Benchmark for Rh2NiGe (Fm-3m)

Net moment. Calculations give 0.239 μB/atom with vdW-DF-C09, 0.242 μB/atom with PBEsol, 0.312 μB/atom with r2SCAN and 0.247 μB/atom with SOGGA. In the lab it is 0.1425 μB (saturation moment per atom, 4.2 K, magnetization).